{"formula": "silver bismuth telluride (Ag3BiTe3)", "sg": "R-3", "xc": "r²SCAN", "incompressibility [GPa]": 34}
{"formula": "magnesium iron oxide (Mg3FeO4)", "sg": "C2/m", "xc": "r2SCAN+U", "incompressibility [GPa]": 161, "experiment": "Mg3FeO4 (alloy, Fm-3m): bulk modulus = 162 GPa (X-ray diffraction in a diamond anvil cell at 300 K)"}
{"formula": "barium vanadium oxide (Ba3VO6)", "sg": "Cmc21", "xc": "r2SCAN+U", "incompressibility [GPa]": 51}
{"formula": "cobalt gallium germanide (Co3GaGe2)", "sg": "P6/mmm", "xc": "r²SCAN", "incompressibility [GPa]": 145}